Calculated properties

ordered ZnS0.25Se0.75 (#160) was studied in PET-MAD-S 1.6 (machine-learned potential), where its lattice thermal conductivity at room temperature, averaged over x, y and z equals 15.80 W/m-K, its phonon thermal conductivity κph in the plane normal to c at room temperature equals 16.69 W/m-K and its Tr(κL)/3 at room temperature with zero isotopic mass variance equals 16.58 W/m-K.
Within DFT (PBEsol), HfSnGe2O8 (#44) (remark: doubtful: two programs disagree under PBEsol) is found to have a lattice thermal conductivity at room temperature, averaged over x, y and z of 8.086 W/m-K and a Tr(κL)/3 at room temperature with zero isotopic mass variance of 8.172 W/m-K.
Within PET-OMat-S (machine-learned potential), In3P2Bi (#119) is found to have a lattice thermal conductivity at room temperature, averaged over x, y and z of 3.926 W/m-K, a phonon thermal conductivity κph in the plane normal to c at room temperature of 4.612 W/m-K and a Tr(κL)/3 at room temperature with zero isotopic mass variance of 3.930 W/m-K.
InAl2NP2 (#156) (at 16 GPa) was studied in PET-OMat-S (machine-learned potential), where its lattice thermal conductivity at room temperature, averaged over x, y and z equals 18.98 W/m-K, its phonon thermal conductivity κph in the plane normal to c at room temperature equals 23.16 W/m-K, its lattice thermal conductivity parallel to c (300 K) equals 10.61 W/m-K and its Tr(κL)/3 at room temperature with zero isotopic mass variance equals 19.00 W/m-K.
Experimentally, TiO2 (I41/amd) has a thermal conductivity of 13.9 W/(m K) (film, 345 nm, in the basal plane, 295 K, beam-offset time-domain thermoreflectance) and a thermal conductivity of 4.3 W/(m K) (film, 345 nm, along c, 295 K, time-domain thermoreflectance). Experimentally, TiO2 (anatase, I41/amd) has a thermal conductivity of 5.7 W/(m K) (300 nm polycrystalline sputtered film, through-thickness, electrical conductivity below 3 S/m, pulsed light heating thermoreflectance). anatase (TiO2) (-0.8% biaxial strain in the (001) plane) was studied in PET-OMat-S (machine-learned potential), where its lattice thermal conductivity at room temperature, averaged over x, y and z equals 8.066 W/m-K, its phonon thermal conductivity κph in the plane normal to c at room temperature equals 9.788 W/m-K, its lattice thermal conductivity parallel to c (300 K) equals 4.624 W/m-K and its Tr(κL)/3 at room temperature with zero isotopic mass variance equals 8.086 W/m-K.
Experiment gives InP (F-43m) a thermal conductivity of 68 W/(m K) (zincblende, 298 K). zinc-blende InP (F-43m) was studied in DFT (PBEsol), where its lattice thermal conductivity at room temperature, averaged over x, y and z equals 65.37 W/m-K and its Tr(κL)/3 at room temperature with zero isotopic mass variance equals 66.08 W/m-K.
MgZn3S2Se2 (#156) was studied in DFT (PBEsol) (remark: doubtful), where its lattice thermal conductivity at room temperature, averaged over x, y and z equals 11.48 W/m-K, its lattice thermal conductivity parallel to c (300 K) equals 8.210 W/m-K and its Tr(κL)/3 at room temperature with zero isotopic mass variance equals 11.94 W/m-K.
ScSbO4 (#65) (-0.8% uniaxial strain along [010]) was studied in PET-OMat-S+D3(BJ) (machine-learned potential), where its lattice thermal conductivity at room temperature, averaged over x, y and z equals 30.07 W/m-K and its Tr(κL)/3 at room temperature with zero isotopic mass variance equals 30.24 W/m-K.
Experiment gives HgTe (F-43m) a thermal conductivity of 0.02 W/(cm K). Within r2SCAN meta-GGA, zincblende HgTe (remark: doubtful: the differences between the cells may be largely numerical noise or rounding) is found to have a lattice thermal conductivity at room temperature, averaged over x, y and z of 1.409 W/m-K and a Tr(κL)/3 at room temperature with zero isotopic mass variance of 1.412 W/m-K.
Within DFT (PBEsol), AgCuCdSiSe4 (#82) (remark: doubtful) is found to have a lattice thermal conductivity at room temperature, averaged over x, y and z of 1.409 W/m-K, a phonon thermal conductivity κph in the plane normal to c at room temperature of 1.522 W/m-K, a lattice thermal conductivity parallel to c (300 K) of 1.184 W/m-K and a Tr(κL)/3 at room temperature with zero isotopic mass variance of 1.417 W/m-K.
Ag2CdGeS4 (#82) was studied in DFT (PBEsol) (remark: doubtful), where its lattice thermal conductivity at room temperature, averaged over x, y and z equals 0.927 W/m-K, its phonon thermal conductivity κph in the plane normal to c at room temperature equals 0.945 W/m-K, its lattice thermal conductivity parallel to c (300 K) equals 0.891 W/m-K and its Tr(κL)/3 at room temperature with zero isotopic mass variance equals 0.931 W/m-K.
Within PET-OMAD-S+D3(BJ) (machine-learned potential), Cd3Se2Te (#21) is found to have a lattice thermal conductivity at room temperature, averaged over x, y and z of 3.174 W/m-K and a Tr(κL)/3 at room temperature with zero isotopic mass variance of 3.206 W/m-K.
Within PET-OMAD-S (machine-learned potential), MgZn2SeTe2 (#156) (+2.4% uniaxial strain along [0001]) is found to have a lattice thermal conductivity at room temperature, averaged over x, y and z of 6.497 W/m-K, a phonon thermal conductivity κph in the plane normal to c at room temperature of 6.530 W/m-K, a lattice thermal conductivity parallel to c (300 K) of 6.433 W/m-K and a Tr(κL)/3 at room temperature with zero isotopic mass variance of 6.706 W/m-K.
Measurements on GaSb (F-43m) find a thermal conductivity of 36 W/(m K) (1.5e+17 carriers per cm³, 300 K, p-type). Measurements on GaSb (zincblende, F-43m) find a thermal conductivity of 0.32 W/(cm K) (single crystal, 300 K) and a thermal conductivity of 0.35 W/(cm K), or 35 W/(m K) (300 K). Within PET-OMAD-S (machine-learned potential), wurtzite GaSb (#186) is found to have a lattice thermal conductivity at room temperature, averaged over x, y and z of 21.03 W/m-K, a phonon thermal conductivity κph in the plane normal to c at room temperature of 20.97 W/m-K, a lattice thermal conductivity parallel to c (300 K) of 21.14 W/m-K and a Tr(κL)/3 at room temperature with zero isotopic mass variance of 21.43 W/m-K.
Within r2SCAN meta-GGA, antifluorite Na2O is found to have a lattice thermal conductivity at room temperature, averaged over x, y and z of 10.79 W/m-K and a Tr(κL)/3 at room temperature with zero isotopic mass variance of 10.79 W/m-K.
ordered MgSe0.5S0.5 (#123) (1 + 1 superlattice) was studied in r2SCAN meta-GGA, where its lattice thermal conductivity at room temperature, averaged over x, y and z equals 7.362 W/m-K, its phonon thermal conductivity κph in the plane normal to c at room temperature equals 7.716 W/m-K, its lattice thermal conductivity parallel to c (300 K) equals 6.655 W/m-K and its Tr(κL)/3 at room temperature with zero isotopic mass variance equals 7.537 W/m-K.
Within PET-OMAD-S+D3(BJ) (machine-learned potential), Ag2AlGaO4 (#187) (2 + 2 superlattice) is found to have a lattice thermal conductivity at room temperature, averaged over x, y and z of 27.39 W/m-K, a phonon thermal conductivity κph in the plane normal to c at room temperature of 30.09 W/m-K, a lattice thermal conductivity parallel to c (300 K) of 22.00 W/m-K and a Tr(κL)/3 at room temperature with zero isotopic mass variance of 27.76 W/m-K.
ScCu3Ga2O6 (#164) was studied in DFT (PBEsol) (remark: doubtful), where its lattice thermal conductivity at room temperature, averaged over x, y and z equals 13.49 W/m-K, its phonon thermal conductivity κph in the plane normal to c at room temperature equals 11.12 W/m-K and its Tr(κL)/3 at room temperature with zero isotopic mass variance equals 13.68 W/m-K.
AuPO4 (#15) was studied in PET-OMAD-S (machine-learned potential) (remark: doubtful: it relaxed to a cell whose proportions differ from the given one's by over 8%), where its lattice thermal conductivity at room temperature, averaged over x, y and z equals 10.43 W/m-K and its Tr(κL)/3 at room temperature with zero isotopic mass variance equals 10.44 W/m-K.
As measured, AgInTe2 (I-42d) has a thermal conductivity of 1.55 W/(m K) (chalcopyrite) and a thermal conductivity of 2.05 W/(m K) (polycrystal, 295 K, laser flash). AgInTe2 (I-42d) was studied in PET-OMAD-S (machine-learned potential), where its lattice thermal conductivity at room temperature, averaged over x, y and z equals 2.425 W/m-K, its phonon thermal conductivity κph in the plane normal to c at room temperature equals 2.436 W/m-K, its lattice thermal conductivity parallel to c (300 K) equals 2.404 W/m-K and its Tr(κL)/3 at room temperature with zero isotopic mass variance equals 2.435 W/m-K.
NaGaSe2 (P-3m1) was studied in r2SCAN meta-GGA (remark: doubtful: two programs disagree under PBEsol), where its lattice thermal conductivity at room temperature, averaged over x, y and z equals 1.819 W/m-K, its phonon thermal conductivity κph in the plane normal to c at room temperature equals 2.027 W/m-K and its Tr(κL)/3 at room temperature with zero isotopic mass variance equals 1.827 W/m-K.
Cu2AlBS4 (#82) was studied in PET-OMAD-S (machine-learned potential), where its lattice thermal conductivity at room temperature, averaged over x, y and z equals 6.164 W/m-K, its phonon thermal conductivity κph in the plane normal to c at room temperature equals 5.880 W/m-K, its lattice thermal conductivity parallel to c (300 K) equals 6.732 W/m-K and its Tr(κL)/3 at room temperature with zero isotopic mass variance equals 6.211 W/m-K.
CuPN2 (#122) was studied in PET-OMat-S+D3(BJ) (machine-learned potential), where its lattice thermal conductivity at room temperature, averaged over x, y and z equals 13.23 W/m-K, its phonon thermal conductivity κph in the plane normal to c at room temperature equals 11.26 W/m-K, its lattice thermal conductivity parallel to c (300 K) equals 17.17 W/m-K and its Tr(κL)/3 at room temperature with zero isotopic mass variance equals 13.29 W/m-K.
Mg2SeTe (R-3m) (at 1 GPa) was studied in DFT (PBEsol) (remark: doubtful), where its lattice thermal conductivity at room temperature, averaged over x, y and z equals 3.457 W/m-K, its phonon thermal conductivity κph in the plane normal to c at room temperature equals 3.358 W/m-K, its lattice thermal conductivity parallel to c (300 K) equals 3.654 W/m-K and its Tr(κL)/3 at room temperature with zero isotopic mass variance equals 3.513 W/m-K.